tetragonal IrNiTaZn in I-4m2, Pt-for-Ir substitution, substitution level 1/8 | GGA-PBEsol | substitution energy E_sub: 0.09 eV
cubic Mn3Pt in Pm-3m | BEEF-vdW | theoretical electronic band gap: 0.00 eV [expt.: Mn3Pt (cubic L1_2, Pm-3m): band gap = 0 eV (metallic, no gap)]
triclinic Ga2In2P3Sb in P1, Si-for-Ga substitution (site 2 of 2), substitution level 1/8 | HSE | theoretical widest DOS gap near the Fermi level EF: 0.565 eV | theoretical energy gap between occupied and unoccupied states: 0.000 eV
tetragonal Nb14RhTa in P4/mmm, neutral Nb vacancy defect (site 1 of 5), 32-atom supercell, elemental reference states | GGA-PBEsol | formation energy E_f: 3.42 eV
Y2NiN2 in I4/mmm, (110) surface, 9.7 Å film | EV93 | theoretical electronic band gap: 0.00 eV
orthorhombic IrRh5W2 in Amm2 | HSE | theoretical electronic band gap: 0.00 eV
monoclinic Ag2CdGeSe3Te in Cm, Bi-for-Ge substitution, substitution level 1/4 | HSE | theoretical widest DOS gap near the Fermi level EF: 0.449 eV | theoretical energy gap between occupied and unoccupied states: 0.000 eV
beta-magnesium molybdate, Sn-for-Mo substitution (site 2 of 2), substitution level 1/4 | LAK | total spin moment per cell: 2 μB | largest atomic spin magnetic moment: 0.635 μB
triclinic Al2As2Cs2O9 in P-1, Ge-for-As substitution, substitution level 1/4 | r2SCAN+rVV10 | total spin moment per cell: 1 μB | largest atomic spin magnetic moment: 0.654 μB
orthorhombic BiCsRbTl(010) slab in Imm2, thickness t = 12.5 Å | r²SCAN | mean nearest-neighbour (NN) spacing: 3.403 angstrom | distance between the top and bottom atomic planes of the slab: 10.62 angstrom | smallest interatomic separation: 3.068 angstrom
monoclinic Hf3Se4Te2 in C2/m, atomically thin sheet, 2L | rVV10 | E_vac − E_CBM: 5.01 eV
hexagonal MgTi5(11-20) slab in P-6m2, thickness t = 4.4 Å | HISS | N(E) within ~0.2 eV of EF: 0.511 states/eV per atom
monoclinic S6SnTaTi in Cm, neutral Sn self-interstitial, 27-atom supercell | r2SCAN-L | N(E) within ~0.4 eV of EF: 0.426 states/eV per atom
monoclinic S2Se6TaW3 in Pm, I-for-Se substitution (site 5 of 6), substitution level 1/12 | HSE06+D3(BJ) | N(E) within ~0.4 eV of EF: 0.177 states/eV per atom
NiF3 (nickel trifluoride), (11-20)-oriented film, approx. thickness 10 Å, Cl instead of the outermost F | r²SCAN | E_vac − E_CBM: 6.45 eV
1T-NbTe2 in P-3m1, sheet, 4 layers | r2SCAN+D3(BJ) | cleavage energy Ecl: 0.47 J/m^2